| crystal | symmetry | system | theory | remark | result | experiment |
|---|---|---|---|---|---|---|
| cubic BaCuP | P213 | - | HSE | - | calculated smallest direct gap 1.73 eV | - |
| rhombohedral ordered Zr0.5Ti0.5N | R-3m | - | r²SCAN | - | volume 10.8 Å³/atom | - |
| monoclinic Nb2O6Sr | C2/m | - | GGA-PBEsol | - | crystal density 4.69 g/cc | Nb2O6Sr (monoclinic, P21/c): density = 5.11 g/cm³ (298 K) |
| tetragonal BiLaO2Te | I4mm | - | r2SCAN+rVV10 | - | volume 21.0 Å³/atom | - |
| monoclinic O4WZn | P2/c | - | r2SCAN+D4 | - | crystal density 7.98 g/cc | density = 7.872 g/cm³ (sanmartinite, X-ray density) |
| triclinic BiO6Sr2Ta | P-1 | - | a calculation of effective masses (r2SCAN on HSE06's structure, without spin-orbit coupling) | - | energy separation between the VBM and the opposite-spin valence band edge 0.00 eV | - |
| cubic AsLi2 | Fm-3m | - | GGA-PBEsol | - | volume 17.9 Å³/atom | - |
| Li2S | P4/nmm | - | r²SCAN | - | volume 14.7 Å³/atom | Li2S (Fm-3m): volume = 15.62 Å³/atom (diffraction) |
| tetragonal Li4P | I41/amd | - | r²SCAN | - | volume 20.5 Å³/atom | - |
| Tl2HgSnS4 | I-42m | - | r2SCAN+rVV10, averaged at 300 K | - | direction-averaged hole mass 0.63 mₑ | - |
| cubic HLaO | F-43m | - | HSE | - | calculated smallest direct gap 4.96 eV | - |
| Pb2(C2O4)Cl2 | C2/m | - | r²SCAN | without LO-TO splitting | maximum zone-center phonon frequency (no LO-TO splitting) 1649 cm-1 | - |
| rhombohedral Au4Tl3 | R-3m | - | PBEsol, quasi-harmonic to first order | - | direction-averaged linear CTE at room temperature from PBEsol 19.1 ppm/K; GGA-PBEsol mean Grüneisen coefficient at room temperature 2.28 | - |
| LaF3 | Pmmn | - | r²SCAN | - | minimum optical vibrational frequency 91 cm-1; lowest polar transverse optical phonon frequency ωTO 135 cm-1; spectral width with ε′ < 0 between 30 and 330 cm⁻¹ 133 cm-1 | - |
| Na2NiSe2 | Cmc21 | - | r2SCAN, of the electrons alone | - | optical birefringence 0.954 | - |
| SrHfSeS2 | Pnma | - | r2SCAN+rVV10 | - | magnetic moment 0.00 Bohr magnetons per atom | - |
| PdB | Fm-3m | - | r²SCAN | - | volume 11.2 Å³/atom | - |
| orthorhombic AlGe2Ho2 | Immm | - | PBEsol, quasi-harmonic to first order | - | direction-averaged linear CTE at room temperature from PBEsol 12.2 ppm/K; mean linear CTE (300–1000 K, PBEsol) 12.7 ppm/K; GGA-PBEsol mean Grüneisen coefficient at room temperature 1.64; PBEsol temperature derivative of pressure at constant volume at room temperature 3.20 MPa/K | - |
| YRu2P2 | I4/mmm | - | GGA-PBEsol | - | ρ(300 K) for 8 nm × 8 nm wire 20.6 micro-ohm cm | - |
| tetragonal Ag4MoZn5 | P4/mmm | - | r²SCAN | - | E_form 0.01 eV/atom | - |
| trigonal B4CaMg6Zr | P3m1 | - | GGA-PBEsol | - | E_form -0.28 eV/atom | - |
| Ta4GaC3 | R-3m | - | PBEsol with the coupling to phonons | - | Sommerfeld constant γ 13.96 mJ/(mol K²) | - |
| Hg2AsCl | P2/m | start: r²SCAN | G0W0@r2SCAN | - | smallest vertical quasi-particle gap at the G₀W₀ level with an r²SCAN reference 0.85 eV; difference between the direct and fundamental band gaps (G0W0 from r2SCAN) 0.00 eV | - |
| trigonal AgBLi2 | P3m1 | - | r²SCAN | - | E_form -0.14 eV/atom | - |